Computed values

crystal & space group & case & theory & volume per atom [A^3/atom] & measured \\
\hline
hexagonal Cu$_{9}$Mg$_{2}$La & P6$_{3}$/mmc & - & r2SCAN & 15 & - \\
triclinic CoY$_{16}$Se$_{15}$S$_{16}$ & P1 & - & r2SCAN & 24 & - \\
hexagonal Al$_{4}$Hf$_{2}$C$_{5}$ & P6$_{3}$mc & - & r2SCAN & 12 & - \\
tetragonal SnCd$_{2}$GeP$_{4}$ & I$\bar{4}$ & - & r2SCAN+rVV10 & 24 & - \\
cubic In$_{5}$Bi$_{3}$O$_{12}$ & Ia$\bar{3}$d & - & r2SCAN & 15 & - \\
Pr$_2$AuP$_3$ & #62 & - & r2SCAN & 22 & volume = 21.60 Å³/atom (diffraction) \\
rhombohedral BiNaTe$_{2}$ & R$\bar{3}$m & non-spin-polarized & r2SCAN & 33 & - \\
monoclinic Zr$_{5}$Te & C2/m & - & r2SCAN & 23 & - \\
orthorhombic WY$_{3}$O$_{7}$ & Cmcm & - & r2SCAN+U & 13 & - \\
trigonal Al$_{2}$Y$_{3}$Li & P$\bar{3}$m1 & - & r2SCAN & 24 & - \\
orthorhombic CoMoTi$_{4}$ & Cmmm & - & PBEsol & 15 & - \\
Pd3Ge & I4/mcm & - & r2SCAN & 15 & - \\
tetragonal Pd$_{2}$Gd$_{5}$Sb & I4/mcm & - & r2SCAN & 26 & - \\
monoclinic Lu$_{7}$Y$_{8}$RuO$_{32}$ & Cm & - & PBE0 & 12 & - \\
Li5GaGe2O8 & Pc & - & r2SCAN & 11 & - \\
BiCd4O(BO3)3 & Cm & - & r2SCAN+rVV10 & 12 & volume = 12.21 Å³/atom (293 K, diffraction) \\
triclinic W$_{12}$TaSc$_{7}$O$_{48}$ & P1 & - & HSEsol & 18 & - \\
Nd2ZnPtO6 & P21/c & - & r2SCAN & 12 & - \\
HgInPTe & R3m & - & r2SCAN+rVV10 & 30 & - \\
trigonal AlZnON & P3m1 & - & r2SCAN & 11 & - \\
tetragonal Al$_{2}$MnSi & P4$_{2}$/mnm & - & r2SCAN+rVV10 & 15 & - \\
monoclinic Sc$_{5}$N$_{4}$ & C2/m & - & r2SCAN & 13 & - \\
triclinic Ag$_{2}$HfP$_{2}$O$_{8}$ & P$\bar{1}$ & non-spin-polarized & r2SCANh & 14 & - \\
Au3In20TiSe32 & Fmm2 & - & r2SCAN+rVV10 & 28 & - \\